Simulation summary

## Al$_5$Cu$_4$Au (010) surface (No. 8), 8.2 Å slab
r2SCAN results
surface energy γ: 1.32 J/m2

## WB (No. 15), neutral $\mathrm{V_{B}}$ center, calculated in a cell of 32 atoms
r2SCAN results
density of states within about 0.4 eV of the Fermi energy: 0.295 states/eV per atom

## GaLaBaO$_4$ (No. 19)
PBE results
lattice parameter a: 5.964 Å
lattice constant b: 7.346 Å
c lattice constant: 10.09 Å
lab value: a = 5.912, b = 7.271, c = 10.044 Å (diffraction, on the paper's own axes)

## Al2PAs (P3m1), neutral P vacancy, 36-atom cell, from the pure elements
LDA results
remark: doubtful: it includes the strain energy of another functional's geometry
E$_f$: 4.26 eV

## AsSbI$_6$ (No. 146), nanosheet, thickness of 2 layers
PBEsol+D3(BJ) results
electron affinity (EA): 3.81 eV

## ZnMg$_3$O$_4$ (010) surface (No. 12), 7.5 Å slab
PBEsol results
mean NN distance: 2.029 Å
extent of the slab's atomic coordinates along the surface normal: 5.947 Å
closest atom–atom distance: 1.978 Å

## Ta$_2$O$_5$ (010) surface (No. 59), 6.5 Å slab
PBEsol results
mean NN distance: 1.927 Å
extent of the slab's atomic coordinates along the surface normal: 4.529 Å
closest atom–atom distance: 1.878 Å

## NiMnP (No. 189), $\mathrm{As_{P}}$ center (next to 6 Mn and 3 Ni), 1 out of 9
PBEsol results
density of states within about 0.4 eV of the Fermi energy: 0.648 states/eV per atom
spin polarization near the Fermi level: -47.93 %
total spin magnetic moment of the cell: 20.21 μB
highest spin magnetic moment among all atomic sites: 2.226 μB

## monoclinic HfO$_2$ (010) surface (No. 14), 5.2 Å slab
RPBE results
remark: doubtful: it includes the strain energy of another functional's geometry
surface energy γ: 2.20 J/m2

## Co$_2$NiSiGe (11-20) surface (No. 156), 5.7 Å slab
rSCAN results
WF: 4.97 eV

## half-Heusler LiZnAs (F-43m)
PBE results
volume per atom: 17.8 Å3/atom

## MoW$_2$Si$_6$ (No. 12)
PBEsol results
lattice parameter a: 11.97 Å
lattice constant b: 4.530 Å
c lattice constant: 4.522 Å
density: 8.715 g/cc
mean NN distance: 2.593 Å
lattice angle β of the conventional cell: 100.8 degrees

## YLa (10-10) surface (No. 194), 12.7 Å slab
PBE results
mean NN distance: 3.539 Å
extent of the slab's atomic coordinates along the surface normal: 11.45 Å
closest atom–atom distance: 3.525 Å

## Hf4TiC5 (C2/m), Sc substituting for Hf (site 2 of 2), 1 in 12
vdW-DF2 results
density of states within about 0.4 eV of the Fermi energy: 0.172 states/eV per atom

## BiSbTe3 (P21/m), sheet, 2 layers
PBE+D3(BJ) results
electron affinity (EA): 4.35 eV

## MnP-type NiGe
PBE results
remark: doubtful: it includes the strain energy of another functional's geometry
formation energy from the elements: -0.27 eV/atom

## Ga$_2$AsN (No. 115)
PBE+D3 results
computed band gap E$_g$: 0.00 eV

## MgZnF4 (P-421m), (100) surface, 7.1 Å film
PBE results
ionisation energy: 8.83 eV

## AlB$_3$P$_2$Sb$_2$ (No. 35), $\mathrm{Ge_{B}}$ center (next to 2 P and 2 Sb), 1 out of 12
PBEsol results
density of states within about 0.4 eV of the Fermi energy: 0.128 states/eV per atom

## rocksalt TaC (No. 225), $\mathrm{N_{C}}$ center, 1 out of 16
PBEsol results
density of states within about 0.4 eV of the Fermi energy: 0.294 states/eV per atom

## InGa2AlO6 (R3), neutral In vacancy, 40-atom cell, from the pure elements
SevenNet-0 (machine-learned potential) results
E$_f$: 7.29 eV

## MnCoSb4 (P2/m), (110) surface, 5.7 Å film
PBEsol results
surface energy γ: 0.75 J/m2

## AlIn$_3$B$_2$N$_6$ (No. 157)
PET-OMAD-S (machine-learned potential) results
remark: doubtful: the cell and its end members may not have kept one structure
mixing energy relative to InAlN$_2$ and InBN$_2$ in the P3m1 structure: -9.587 meV per atom

## ZnTe (F-43m), I substituting for Te, 1 in 16
PBE results
lattice parameter a: 6.227 Å
average bond length at the dopant site (4 nearest neighbors): 2.920 Å
ΔV/V (per-atom volumes): 2.294 %